DFT results

Calculations on CsCl-type RhIn in Pm-3m (+0.5% uniaxial strain along [111]) with MS-B86bl yield a volume of 16.5 Å³ per atom. When unstrained RhIn (Pm-3m) is measured, the volume is 16.32 Å³/atom (diffraction).

Calculations on CoO in F-43m (spins up-up-down-down) with rVV10 yield a magnetic moment of 0.00 μB per atom.

Calculations on Ti3MoIr4 in R-3m with DFT (PBEsol) yield a formation energy of -0.61 eV per atom.

Calculations on LiTiIrSi in F-43m with MACE-MPA-0 (machine-learned potential) yield a shear modulus (Hill average) of 86.37 GPa, a Young's modulus (Hill average) of 227.3 GPa, an elastic constant C11 of 280.3 GPa, an elastic constant C12 of 168.6 GPa, an elastic constant C44 of 115.7 GPa and a Poisson's ratio (Hill average) of 0.316.